First-principles data

| formula | space group | system | theory | remark | result | experimental value |
|---|---|---|---|---|---|---|
| Ta5Ru3 | Im-3m | - | DFT-r2SCAN | - | ΔHf -0.36 eV atom⁻¹ | - |
| Sc₂Si₂O₇ | P4₃2₁2 | - | r²SCAN+rVV10 | - | density 3.67 g/cc; energy relative to competing phases 18 meV per atom; cohesive energy of the solid 6.93 eV atom⁻¹ | Sc2Si2O7 (thortveitite, C2/m): density 3.3 g/cm³ |
| Mo₂Si | I4/mcm | (103)-oriented surface | DFT-r2SCAN | - | electron work function 4.31 eV | - |
| NaScTi₂O₆ | Pmc2₁ | - | PBE0 | - | volume 10.4 Å^3/atom | - |
| Mo₂RuAl₄B₂ | Pmmm | - | DFT-r2SCAN | - | net spin moment 0.00 μ_B/atom | - |
| Hg₄Ga₂Te₆IBr | Cm | - | r²SCAN+rVV10 | - | net spin moment 0.00 μ_B/atom | - |
| MnGe4Te2 | P-3m1 | - | r²SCAN+rVV10 | - | net spin moment 0.00 μ_B/atom | - |
| BaIr₂P₂ | P3₂21 | - | DFT-r2SCAN | - | modulus of rigidity (G) 58 GPa; tensile modulus 151 GPa | - |
| thiospinel CoRh₂S₄ | Fd-3m | (100)-oriented surface | r²SCAN+rVV10 | - | surface formation energy 1.25 J/m² | - |
| Co₂NiB | Pnma | (100)-oriented surface | DFT-r2SCAN | - | electron work function 4.67 eV | - |
| In3AlO6 | R-3 | (21-31) surface | DFT-r2SCAN | may be polar | surface formation energy 1.32 J/m² | - |
| Sc₆Ti₂N₇ | Fm-3m | - | DFT-r2SCAN | - | density 4.44 g/cc; energy relative to competing phases 98 meV per atom; cohesive energy of the solid 6.40 eV atom⁻¹; total density of states (TDOS) at EF 0.22 per eV per atom | - |
| Li₄MoO₅ | P-1 | - | DFT-r2SCAN | - | ΔHf -2.29 eV atom⁻¹ | - |
| Zr₂MoC₃ | Immm | - | DFT-r2SCAN | - | modulus of rigidity (G) 185 GPa; tensile modulus 451 GPa | - |
| N-Nb₂O₅ | - | - | DFT-HSE06 | - | calculated electronic band gap 3.19 eV | Nb2O5 (phase not stated): band gap 3.4 eV (n-type) |
| CaMg₂(PO₄)₂ | P-3 | - | DFT-r2SCAN | - | incompressibility 90 GPa | - |
| TmAgTe2 | P-3m1 | - | r²SCAN+rVV10 | - | volume 27.6 Å^3/atom | - |
| MgSnP2 | P-4m2 | (211) surface | DFT-r2SCAN | may be polar | surface formation energy 0.85 J/m² | - |
| LaFe4P12 | Im-3 | wavelength: 633, thickness: 10 | r²SCAN, for the best-conducting or the mean polarisation | above a zero of ε1 at 0.53 eV that is too damped to count | energy of the lowest-lying plasmon mode for the most conducting or the mean polarization 22.99 eV | - |
| Y₃ScO₆ | Ia-3 | temperature: 300, mass of: Sc, mass: 88.9 | Boltzmann equation in the hybrid HSE06, with Sc's mass set to 88.9 | - | relative coherence contribution to the lattice thermal conductivity at 300 K (BTE, HSE06, mass of one element modified) 10.00 %; four-phonon scattering fraction for heat-carrying phonons at 300 K (BTE, HSE06, one element's mass changed) 3.0 %; MFP above which phonons carry half of the heat at 300 K (HSE06 Boltzmann transport, mass of one element altered) 74.5 nm; κL along a at 300 K (HSE06 BTE, one element's mass changed) 8.35 W/mK; BTE-calculated LTC along the b axis at 300 K using the HSE06 hybrid functional with one element assigned a different mass 8.35 W/mK; κph parallel to c at 300 K from the Peierls–Boltzmann equation at the HSE06 level, with one element assigned a different mass 8.35 W/mK | - |
| CsCuO | Cmcm | temperature: 300 | Boltzmann equation in PET-MAD, on a structure that the potential relaxed and DFT didn't | - | relative weight of the Wigner coherence term in κ_lat at 300 K (BTE with an ML interatomic potential) 11.71 %; relative contribution of four-phonon processes to the scattering of heat-carrying modes at 300 K, from the Boltzmann transport equation with a machine-learned potential 20.9 %; phonon mean free path at which the normalized cumulative κL reaches 0.5 (BTE with an MLFF, T = 300 K) 2.6 nm; κ_lat (a axis, 300 K, MLIP-BTE) 0.75 W/mK; b-axis lattice thermal conductivity at 300 K (machine-learned interatomic potential, phonon BTE) 0.51 W/mK; c-axis lattice thermal conductivity at 300 K from the Boltzmann transport equation with a machine-learned potential 1.87 W/mK | - |
| Bi4O4I3Cl | Amm2 | - | DFT-HSE06 | - | calculated direct band gap 2.35 eV | Bi4O4I3Cl (alloy, P4/nmm): band gap 1.81 eV (optical absorption edge) |
| Li₂Y₂MgHfZr₃N₈ | P3m1 | spin-orbit: if heavy | Ziman's formula (on r²SCAN's electron-phonon coupling, with PBEsol's spin-orbit correction) | - | d ln ρe-ph/dT at T = 300 K (r2SCAN, SOC-corrected where applicable) 0.467 % per K | - |
| NiAl₂ | Fm-3m | (331)-oriented surface, spin-unpolarized | DFT-r2SCAN | - | electron work function 4.45 eV | - |